Calculated properties

According to PBE, the face-centered cubic Ag (111) surface (4.8 Å film) has a work function φ of 4.54 eV. Experimentally, it has a work function of 4.46 eV ((111) face).

According to PBEsol, the Ag2NiSn (100) surface (P4/nmm, no. 129) (8.4 Å film) has a work function φ of 4.50 eV.

According to PBEsol, the S2TiZr (110) surface (P4mm, no. 99) (9.8 Å film) has a work function φ of 3.33 eV.

At the PBEsol level, the GeSiTiZr (010) surface (P21/m, no. 11) (7.4 Å film) shows a work function φ of 3.77 eV.

At the LDA level, a 2D slab of rhombohedral In2S4Zn (R3m, no. 160) (1 layer) (remark: doubtful) shows a work function φ of 6.95 eV.

At the PBE level, the CNb2Si (110) surface (P4/mmm, no. 123) (9.7 Å film) shows a work function φ of 4.62 eV.

According to revPBE, a neutral Bi-on-Se antisite in a sheet of Bi2SeTe2 (35-atom cell) has a work function φ of 4.96 eV.

According to WC, the AlB2-type Si2Y (11-20) surface (4.1 Å film) has a work function φ of 4.15 eV. In experiments on Si2Y (phase not stated), the work function is 3 eV.

According to revPBE, a sheet of Hf3TaTeSe7 (remark: doubtful) has a work function φ of 4.81 eV.

At the r2SCAN+rVV10 level, the AuIn2 (100) surface (P4/nmm, no. 129) (5.3 Å film) shows a work function φ of 4.19 eV.

According to LDA, a sheet of YCl (R-3m) (3 layers) has a work function φ of 5.03 eV.

At the PBEsol level, the AuBi2PdSn6 (001) surface (P2, no. 3) (5.9 Å film) shows a work function φ of 3.87 eV.